DFT results

Compound & Symmetry & Case & Method & Calculated band gap [eV] & experiment \\
\hline
MgY3Al2 & #123 & - & HSE06 hybrid DFT & 0.0 & - \\
ZrIr2Si & #63 & - & DFT (PBEsol) & 0.0 & - \\
ZrNbMo2SiGe & #4 & 2/2 superlattice & r2SCAN meta-GGA & 0.0 & - \\
Cs2NiRhS4 & #10 & 3/3 superlattice & HSE06 hybrid DFT & 0.0 & - \\
Th2SnPbS6 & #2 & 2/2 superlattice & r2SCAN meta-GGA & 1.4 & - \\
PdAu & Pm-3m & 1 + 1 superlattice & PBEsol+DMFT & 0.0 & - \\
Rb6TeSe5 & P31m & - & DFT-LDA & 0.4 & - \\
AuInGeSe2S2 & #5 & 3/3 superlattice & optB88-vdW & 0.7 & - \\
TiNi4 & R-3m & - & HISS & 0.0 & - \\
CaSn2Se3 & P-3m1 & - & HLE17 & 1.1 & - \\
TiGeO4 & I41/a & - & HSE06 hybrid DFT & 4.3 & - \\
ReSSe & #216 & - & HSE06 hybrid DFT & 1.0 & ReSSe (alloy, P-1): optical gap = 1.39 eV (exciton peak in optical absorption) \\
In2H2SeS & #2 & 2/2 superlattice & TASK & 2.5 & - \\
SnPbO2 & #11 & 4/4 superlattice & r2SCAN+D3(BJ) & 0.2 & - \\
Pd3Pt3Cu4 & #10 & 1/1 superlattice & rMS-RPBEl & 0.0 & - \\
Cr2C (dichromium carbide) & #140 & - & r2SCAN meta-GGA & 0.0 & - \\
ordered Ga0.5In0.5P0.25As0.75 & #25 & - & r2SCAN meta-GGA & 0.5 & - \\
NbZnCd2 & P4/mmm & - & PBEsol+DMFT & 0.0 & - \\
CsBaSb & #129 & - & HSE06 hybrid DFT & 1.6 & - \\
Mg4Y6AlZn & P2/m & 1 + 1 superlattice & HSE06 hybrid DFT & 0.0 & - \\
Pt2Pd2Fe3Co3 & #25 & 1/1 superlattice & HSE12 & 0.0 & - \\
TaSe2 & - & sheet, two layers, parallel, Se over Ta & HSEsol & 0.0 & - \\
SrO2 (strontium dioxide) & #15 & - & HSE06 hybrid DFT & 5.1 & - \\
CsRbCd2SbBi & #25 & 1/1 superlattice & OFR2 & 0.0 & - \\
MoPd2 & I4/mmm & - & r2SCAN meta-GGA & 0.0 & - \\
Sr2Y2CuAgSeSTe4 & #38 & 1/1 superlattice & HSE06 hybrid DFT & 1.5 & - \\
Nd2InAl & P4/mmm & - & PBEsol+SOC & 0.0 & - \\
ordered Hf0.5Ti0.5Pd3 & #123 & 1/1 superlattice & HSE06 hybrid DFT & 0.0 & - \\
YCo2Si & #63 & - & DFT (PBEsol) & 0.0 & - \\
Ta2NiRh & Pmm2 & 1 + 1 superlattice & r2SCAN+rVV10 & 0.0 & - \\
Ag2Ga & Cmcm & - & DFT (PBEsol) & 0.0 & - \\
ZrNbVMn & Pmma & 2 + 2 superlattice & r2SCAN meta-GGA & 0.0 & - \\